tetragonal AlAs₁₆Ge₇SbZn₇ (P4̄), spin-paired calculation; HSE06; cell volume per atom 23.5 Å³/atom
Mg5(HAsO4)2(AsO4)2·10H2O (P-1); HSE06; cell volume per atom 9.3 Å³/atom
triclinic Al₃HO₅ (P1); r2SCAN; cell volume per atom 8.1 Å³/atom
tetragonal O₃₂Si₇Zr₉ (I4̄2m); r2SCAN; cell volume per atom 11.2 Å³/atom
orthorhombic MoO₇Si₂ (Cccm); r²SCAN+U; cell volume per atom 16.1 Å³/atom
cubic AgAsO₃ (Fd3̄m); r2SCAN; cell volume per atom 11.3 Å³/atom; vs expt.: AgAsO3 (Pca21): volume = 13.57 Å³/atom (diffraction)
BaPr2Sc2O7 (P42/mnm); r²SCAN+rVV10; cell volume per atom 14.3 Å³/atom
B2 CoFe (Pm3̄m); r2SCAN; cell volume per atom 11.4 Å³/atom; vs expt.: volume = 11.66 Å³/atom (diffraction)
BaHf8C4O8 (P-3m1); r2SCAN; cell volume per atom 15.6 Å³/atom
rhombohedral GeMg₂MnO₆ (R3̄); r²SCAN+U; cell volume per atom 9.7 Å³/atom
Na3Ga3SiSe8 (P4/nbm); r²SCAN+rVV10; cell volume per atom 25.1 Å³/atom
Ag3Nb4O12 (P-1); r2SCAN; cell volume per atom 13.2 Å³/atom
orthorhombic ClFNb₂O₁₁Ta₃ (Cmcm); r²SCAN+D4; cell volume per atom 14.9 Å³/atom
orthorhombic Hf₂IrMn (Amm2); r2SCAN; cell volume per atom 17.9 Å³/atom
CrSb2O6 (C2/c); r²SCAN+U; cell volume per atom 11.4 Å³/atom
tetragonal Hf₃O₁₀Sr₄ (I4/mmm); r2SCAN; cell volume per atom 14.5 Å³/atom
rhombohedral Cu₇Li₁₃NaSn₇ (R3m); r²SCAN+rVV10; cell volume per atom 15.5 Å³/atom
trigonal AlBiTe₂ (P3̄m1); r²SCAN+rVV10; cell volume per atom 32.6 Å³/atom
rhombohedral BiLa₃Se₃ (R3c); r²SCAN+rVV10; cell volume per atom 28.4 Å³/atom
triclinic Nb₂₀S₄₀Sc₂Ta (P1̄); r2SCAN; cell volume per atom 19.6 Å³/atom
triclinic BiO₅Tc (P1̄); r²SCAN+rVV10; cell volume per atom 15.7 Å³/atom
orthorhombic BCNb₂ (Cmcm); PBEsol; cell volume per atom 11.3 Å³/atom
orthorhombic IrK₃O₅ (Immm); r2SCAN; cell volume per atom 15.9 Å³/atom
triclinic B₃La₃N (P1̄); r2SCAN; cell volume per atom 19.3 Å³/atom
orthorhombic CaO₃ (Aea2); r2SCAN; cell volume per atom 12.1 Å³/atom
MgSc2O4 (Fd-3m); r2SCAN; cell volume per atom 11.9 Å³/atom
monoclinic Cu₂ScSe₃TeY (Pm); HSE06; cell volume per atom 23.9 Å³/atom
monoclinic AlCu₃Se₅Si (Cc); HSE06; cell volume per atom 21.4 Å³/atom
monoclinic AlMgNa₃O₆Sn (C2); r2SCAN; cell volume per atom 10.7 Å³/atom
Ga36AsN35 (P3m1); r2SCAN; cell volume per atom 11.6 Å³/atom
SmCoGa5 (P4/mmm); r2SCAN; cell volume per atom 17.4 Å³/atom
triclinic O₆RaSr₂ (P1̄); r2SCAN; cell volume per atom 15.6 Å³/atom